Calculated properties

formula	symmetry	case	measured	method	remark	result
V2Ru3In	P4/mmm	-	-	r2SCAN	-	ΔHf -0.3 eV per atom
ScGaAl2N4	Cmmm	-	-	PET-OMat-S (machine-learned potential)	-	V/N 10 A^3/atom
CaHgI2	R-3m	-	-	r2SCAN	-	V/N 43 A^3/atom
AlMo3TaW3	R3	-	-	vdW-DF2	-	average DOS within approximately ±0.2 eV of the Fermi level 0.849 states/eV per atom
CPb5Si2	Cmm2	-	-	LDA	doubtful: it includes the strain energy of another functional's geometry	ΔHf 0.5 eV per atom
HfN2OZr	I4mm	+1% uniaxial strain along [110]	-	mBJ	-	computed energy band gap 2.6 eV
CdPbSr2Te4	P2/m	-	-	PBEsol	-	V/N 33 A^3/atom
Na2PdH6	Fm-3m	-	-	LDA	-	frequency of the lowest Γ-point optical mode (negative values denote imaginary frequencies) 152.2 cm^-1; ⟨ε∞⟩ 3.886; orientationally averaged refractive index in the long-wavelength limit 1.971; birefringence (ne − no) 0.000
MgHg3SeTe3	Amm2	-	-	r2SCAN	-	ΔHf -0.4 eV per atom
AsSbTe3	Cm	-	-	r2SCAN+D3(BJ)	without LO-TO splitting	ω_max(Γ) 190 cm^-1
Br2ClSi	C2/m	at 0.5 GPa	-	MACE-MPA-0+D3(BJ) (machine-learned potential)	-	V/N 32 A^3/atom
AgCa2Sn	P4/mmm	-	-	r2SCAN+SOC	-	V/N 26 A^3/atom
TeBr3	Cm	at 2 GPa	-	SCAN+rVV10	-	V/N 30 A^3/atom
ordered Mg0.5Cd0.5SiS3	R3	-	-	WC	doubtful: it includes the strain energy of another functional's geometry	ΔHf -0.7 eV per atom
δ-AuSn	-	-1% uniaxial strain along [0001]	unstrained AuSn (P63/mmc): volume 22.35 Å³/atom (diffraction)	PBEsol	-	V/N 22 A^3/atom
CdLiO4P	I-4	-	-	optB88-vdW	-	ΔHf -2.1 eV per atom
RaCd2Sb2	P-3m1	-	-	PET-MAD-S 1.6 (machine-learned potential)	-	frequency of the lowest Γ-point optical mode (negative values denote imaginary frequencies) 42.84 cm^-1
SnPt3S6Se2	P3m1	-	-	optPBE-vdW	-	CBM effective mass 0.64 m₀
CdS4Sn3	P4/mmm	on the lattice of CdSn3Se4	-	HSE06	-	computed smallest direct gap 0.163 eV
Mg2Cd2SeS3	P1	-	-	rev-vdW-DF2	doubtful: it includes the strain energy of another functional's geometry	ΔHf -1.0 eV per atom
Ga3GeCN3	Pm	at 4.5 GPa	-	PBEsol	-	V/N 11 A^3/atom
Ti2CO	R3m	-	-	HSE06	doubtful: it includes the strain energy of another functional's geometry	ΔHf -1.9 eV per atom
ordered SnS1.5Te0.25Se0.25	P3m1	-	-	r2SCAN+D3(BJ)	-	V/N 25 A^3/atom
Ni3Sn4	C2/m	at 20 GPa	Ni3Sn4 (C2/m) at ambient pressure: band gap 0 eV (metallic, no gap)	TPSS	-	computed energy band gap 0.0 eV
B3N2P	I-4m2	at 3 GPa	-	PBEsol on HSE06 bands with spin–orbit coupling	-	directionally averaged electron mobility at 300 K 518.0 cm²/Vs; 300 K electron mobility parallel to the basal plane 477.7 cm²/Vs; 300 K electron mobility along the crystallographic c-axis 598.8 cm²/Vs; μh (300 K, directional average) 172.1 cm²/Vs; hole drift mobility μp (⊥ c, T = 300 K) 214.2 cm²/Vs; 300 K hole mobility along the crystallographic c axis 87.82 cm²/Vs
AgF6Mn	R-3	-	-	CHGNet 0.3.0 (machine-learned potential)	without LO-TO splitting	ω_max(Γ) 526 cm^-1
Ge3PbSi8	P3m1	-	-	rev-vdW-DF2	doubtful: it includes the strain energy of another functional's geometry	ΔHf 0.1 eV per atom
Al5CuNi4	P4/mmm	-	-	PBEsol	-	incompressibility 164 GPa
CuAu-ordered GaAlAs2	P-4m2	-	-	r2SCAN	-	V/N 23 A^3/atom
Al6Fe2HfOsTi2	Cm	-	-	r2SCAN	-	maximum phonon frequency at Γ (simulation cell) 433.0 cm^-1; mixing enthalpy with respect to Imm2 HfTi2Os3Al6 and Imm2 HfTi2Fe3Al6 -3.903 meV/atom
AuGa3Mg3Pt2	P-62m	-	-	r2SCAN	-	computed energy band gap 0.0 eV
Ge2Mn6Si	P-62m	-	-	r2SCAN	-	frequency of the lowest Γ-point optical mode (negative values denote imaginary frequencies) 142.0 cm^-1